Computed values

Crystal & Space group & System & Theory & Calculated VBM–CBM gap [eV] & measured \\
\hline
In & I4/mmm & (001) surface, 11.3 Å film & DFT-LDA & 0.00 & bulk In (I4/mmm): band gap 0 eV (a metal, no gap) \\
2H-SiC & P63mc & - & HSE06@PBE & 3.24 & band gap 3.2 eV (2H) \\